crystal & space group & system & theory & remark & average volume per atom [Å³/atom] & experiment \\
\hline
CuAu-I ordered InGaAs$_{2}$ & - & - & GGA-PBEsol & - & 25.5 & - \\
NiCu2Al & Cmmm & - & EAM (force field) & doubtful: it relaxed to a cell whose proportions differ from the given one's by over 8% & 12.8 & - \\
HfTi3O8 & C222 & +1.2% uniaxial strain along [010] & DFT-LDA & - & 11.7 & - \\
WMoO$_{6}$ & P4/mmm, tetragonal & at 3 GPa & PET-OMat-S (machine-learned potential) & - & 13.9 & - \\
SiC (carborundum) & P6$_{3}$/mmc, hexagonal & - & r²SCAN & - & 8.3 & SiC (R3m): volume = 10.34 Å³/atom (diffraction) \\
TiCo$_{2}$Al$_{2}$ & I4mm, tetragonal & uniaxial [100] strain of -2% & GGA-PBEsol & - & 12.4 & - \\
Ge$_{3}$Si & P6$_{3}$mc, hexagonal & biaxially strained by -0.8% in the (0001) plane & MACE-MPA-0 (machine-learned potential) & - & 22.3 & - \\
ZrNbO$_{4}$ & P2$_{1}$, monoclinic & - & DFT-LDA & - & 10.9 & - \\
HfSnO$_{4}$ & Cmmm, orthorhombic & uniaxial [010] strain of -1% & PET-MAD-S 1.6 (machine-learned potential) & - & 12.2 & - \\
GaAlAsSb & R3m & +2% biaxial strain in the (0001) plane & PBE+D3(BJ) & - & 26.5 & - \\
Cu$_{3}$Se$_{2}$Te & P3m1, trigonal & - & GGA-PBEsol & - & 20.3 & - \\
Y$_{3}$InN$_{4}$ & I4/mmm, tetragonal & - & PET-OMat-S (machine-learned potential) & - & 14.4 & - \\
BaClI & F$\bar{4}$3m, cubic & - & PBE+D3 & - & 40.9 & - \\
Pd$_{2}$Ge & P6$_{3}$/mmc, hexagonal & - & GGA-PBE & - & 15.3 & - \\
WMo$_{2}$N$_{3}$ & P$\bar{3}$m1, trigonal & uniaxial [1$\bar{1}$00] strain of -3% & MACE-MPA-0 (machine-learned potential) & - & 9.8 & - \\
rocksalt aluminium arsenide & - & - & PET-MAD-S 1.6 (machine-learned potential) & - & 18.3 & AlAs (F-43m): volume = 22.67 Å³/atom (diffraction) \\